First-principles data

## RuMoCN [Amm2]
HSE06 results
density of states within about 0.2 eV of the Fermi level: 0.321 states/eV per atom

## AlIn2Y [P4/mmm]
HSE12s results
remark: without LO-TO splitting
highest zone-center phonon: 229 cm⁻¹

## Pd2CoSc3 [P4/mmm]
LDA+SOC results
magnetic moment: 0.00 μB per atom

## PbAlLa2 [Amm2]
HSE06 results
bulk modulus: 54 GPa

## CsCl-type GaRh
HSE12s results
calculated band gap: 0.00 eV

## RuYKH6 [F-43m]
GGA-PBEsol results
volume: 10.5 Å³ per atom

## RhIrMg4Ge2 [P-6m2]
r2SCAN+SOC results
volume: 17.3 Å³ per atom

## V2TaC2 [C2/c]
MACE-MPA-0 (machine-learned potential) results
remark: without LO-TO splitting
highest zone-center phonon: 665 cm⁻¹

## AgSn2Te3 [Immm]
rMS-RPBEl results
volume: 28.8 Å³ per atom

## CuZrBa [P4/nmm]
HISS+SOC results
density of states within about 0.2 eV of the Fermi level: 0.885 states/eV per atom

## CdAg2GeS2TeSe [P1]
r²SCAN results
formation energy: -0.36 eV per atom

## Au2FeMn3C2 [Pm]
PET-OMat-S (machine-learned potential) results
formation energy: -0.04 eV per atom

## Si5CGe4 [I-4m2]
GGA-PBEsol results
volume: 18.6 Å³ per atom

## Cs2SnBr3ClI2 [Fmm2]
r2SCAN+D3(BJ)-ATM+SOC results
formation energy: -1.56 eV per atom

## Ta2CaBa2O8 [R-3m]
r2SCAN+D3(BJ) results
remark: doubtful: it includes the strain energy of another functional's geometry
formation energy: -3.19 eV per atom

## Cs2TiBr6 [Fm-3m]
r²SCAN results
calculated band gap: 1.87 eV
experiment: optical gap = 1.88 eV (powder, indirect optical onset)

## AlGa2As3 [P3m1]
AK13 results
calculated band gap: 1.68 eV

## MgBa2S2BrCl [I4mm]
WC results
electron effective mass: 0.79 electron masses

## BiSb3S4Se2 [Cm]
rVV10 results
bulk modulus: 35 GPa

## Pb2Sn2S2TeSe [Pm]
rVV10 results
remark: without LO-TO splitting
highest zone-center phonon: 241 cm⁻¹

## CuAuSb2 [Amm2]
MS-PBEl results
remark: doubtful: it includes the strain energy of another functional's geometry
formation energy: -0.04 eV per atom

## Al8NiTi2 [P4/mmm], on the lattice of Zr2NiAl8
r²SCAN results
resistivity from phonons at 300 K (in the basal plane): 30.96 μΩ cm
resistivity from phonons at 300 K (along c): 61.52 μΩ cm
electron-phonon coupling constant λ: 0.477
electrons' mean free path at 300 K: 4.848 nm

## Ba2SrCu3O6 [C2/m]
GGA-PBEsol results
density of states within about 0.4 eV of the Fermi level: 0.276 states/eV per atom
shear modulus (Hill average): 63.02 GPa
Young's modulus (Hill average): 159.7 GPa
highest zone-centre vibration of the computed cell: 465.3 cm⁻¹
energy of mixing from SrCuO2 and BaCuO2 in the P4/mmm structure: 10.17 meV/atom
Poisson's ratio (Hill average): 0.267

## Y3PdAl3Si2 [P-62m]
GGA-PBEsol results
elastic constant C33: 190.3 GPa
elastic constant C44: 97.28 GPa
Poisson's ratio (Hill average): 0.229
longitudinal speed of sound in a polycrystal: 6.224 km/s
transverse speed of sound in a polycrystal: 3.691 km/s
elastic Debye temperature: 456.8 K

## Ti3Sb [Cmcm]
GGA-PBEsol results
density of states within about 0.2 eV of the Fermi level: 1.141 states/eV per atom
shear modulus (Hill average): 30.09 GPa
Young's modulus (Hill average): 83.85 GPa
Poisson's ratio (Hill average): 0.393
longitudinal speed of sound in a polycrystal: 5.154 km/s
transverse speed of sound in a polycrystal: 2.161 km/s

## cupric oxide [P42/mmc]
GGA-PBEsol results
lowest optical phonon at the zone centre (negative if imaginary): 175.6 cm⁻¹

## TiCdN2 [R-3m]
MACE-MPA-0 (machine-learned potential) results
remark: without LO-TO splitting
highest zone-center phonon: 597 cm⁻¹

## Mo2IrRh [I4/mmm]
MACE-MPA-0 (machine-learned potential) results
elastic constant C44: 196.2 GPa
Poisson's ratio (Hill average): 0.267
longitudinal speed of sound in a polycrystal: 6.307 km/s
transverse speed of sound in a polycrystal: 3.555 km/s
elastic Debye temperature: 478.7 K

## Ti3PtZn2 [P-3m1]
optB86b-vdW results
formation energy: -0.40 eV per atom

## Rh4Ti [I4/mmm]
r²SCAN results
formation energy: -0.29 eV per atom

## SrPt2Al9 [P6/mmm], on the lattice of SrCo2Al9
GGA-PBEsol results
density of states within about 0.4 eV of the Fermi level: 0.340 states/eV per atom

## zinc telluride [P3m1]
HSE06 results
volume: 29.0 Å³ per atom
experiment: ZnTe (F-43m): volume = 28.22 Å³/atom (diffraction)